Calculated properties

Formula; Space group; System; Method; Remark; Volume [Å³ per atom]; lab value
lutetium sesquisulfide; R-3m, no. 166; -1% biaxial strain parallel to (0001); rev-vdW-DF2; -; 24.5; -
ordered ZrTaSi0.25Ge0.75; Pm, no. 6; -; r²SCAN+SOC; -; 18.3; -
Hg2MgSTe2; I-4m2, no. 119; +0.5% biaxial strain parallel to (110); DFT-HSE06; -; 31.6; -
Cu7In; Fm-3m, no. 225; -; PET-OMAD-S (machine-learned potential); -; 12.6; -
Lu2Ir5B4; Fmmm, no. 69; -; DFT-HSE06; -; 13.4; -
CdPbSeTe; P4/nmm, no. 129; -; MS-B86bl; -; 29.6; -
Na3Ba3As2Bi; P-62m, no. 189; under 3 GPa pressure; DFT-PBEsol; -; 28.9; -
YPd5Al2; I4/mmm; -; SG4; -; 15.4; -
Ti4C2AsSe; P-6m2; -; DFT-PBEsol; -; 13.0; -
ordered BaZnSe1.5S0.5; C2/m, no. 12; -; DFT-HSE06; -; 34.7; -
C2H3P; Cmc21; -; PET-OMat-S+D3(BJ) (machine-learned potential); doubtful: it relaxed to a cell whose proportions differ from the given one's by over 8%; 13.0; -
C2H6Se6; P21/c, no. 14; [010] axis strained uniaxially by -1%; rVV10; -; 18.3; -
Sc3PtMn2; P4/mmm, no. 123; -; DFT-PBEsol; -; 16.2; -
CrNi2Te4; C2/m; -; MACE-MPA-0 (machine-learned potential); -; 21.7; -
cadmium niobate; C2/m, no. 12; -; DFT-PBEsol; -; 15.3; Cd2Nb2O7 (Fd-3m): volume 12.67 Å³/atom (diffraction)
Ti2PtSiGe; I4/m; -; DFT-r2SCAN; -; 15.2; -
CsErS2; R-3m, no. 166; -; mBEEF; -; 29.4; -
Ni2AgSn; Ama2, no. 40; under 8 GPa pressure; DFT-PBEsol; -; 13.6; -
ordered Cs0.5Rb0.5CuF3; I422, no. 97; under 2 GPa pressure; PET-MAD-S 1.6 (machine-learned potential); -; 14.5; -
caesium manganese bromide; P63/mmc, no. 194; -1% biaxial strain parallel to (0001); DFT-PBEsol; not the ground state; 31.0; unstrained CsMnBr3 (P63/mmc): volume 32.76 Å³/atom (diffraction)
ScHfTaO6; P-31c; -0.75% biaxial strain in the (0001) plane; DFT-HSE06; -; 12.0; -
MgCu4Sn-type MgLaNi4; -; -1.5% biaxial strain parallel to (001); PET-OMAD-S (machine-learned potential); -; 14.3; -
C6H4S4; P-1; at 1.5 GPa; rVV10; -; 13.0; C6H4S4 (P-1) at ambient pressure: volume 14.46 Å³/atom (100 K, diffraction)
TiWMoCo; Imm2, no. 44; [010] axis strained uniaxially by +1%; DFT-PBEsol; -; 14.3; -
ordered Mg0.5Zn0.5LaGe; Immm, no. 71; -; SOGGA; -; 23.0; -
L10 PtNi; -; -; DFT-PBEsol; -; 12.8; -
Ca4Co3Ir3Pb2; R-3m, no. 166; -; SevenNet-0 (machine-learned potential); -; 19.3; -
PbCdSn2TeSe3; Pmm2, no. 25; -; DFT-r2SCAN; -; 28.1; -
Mo3VS8; Cmcm; -; rVV10; -; 18.3; -
NaLa2TlS4; P2/m, no. 10; -; PET-OMat-S (machine-learned potential); -; 28.1; -
Li6TiFe5O12; C2, no. 5; -; PBE+U; -; 9.8; -
Ag2CuPO4; P1; -1.6% uniaxial strain along [001]; DFT-r2SCAN; -; 12.6; -